Calculated properties

Ba₂CoP₂O₈ (space group P2₁/c, #14) by r²SCAN+U → atomic volume 15 Å^3/atom [measured: volume = 14.55 Å³/atom (diffraction)]
Gd₆SeO₁₂ (space group R3̄, #148) by DFT (r2SCAN) → atomic volume 14 Å^3/atom
Ce₃As₂N₂ (space group C2/m, #12) by DFT (r2SCAN) → atomic volume 21 Å^3/atom
Ni₂Ca₂Ge₃ (space group Cmcm, #63) by DFT (r2SCAN) → atomic volume 18 Å^3/atom
Li21Fe4O16 (space group C2) by r²SCAN+U → atomic volume 9 Å^3/atom
C₁₁H₂₃N₃OS₂ (space group P1̄, #2) by r²SCAN+rVV10 → atomic volume 8 Å^3/atom
Fe₂Sm₂O₃Se₂ (space group I4/mmm, #139) by DFT (r2SCAN) → atomic volume 16 Å^3/atom
RuMnTiHf (space group F4̄3m, #216) by DFT (r2SCAN) → atomic volume 15 Å^3/atom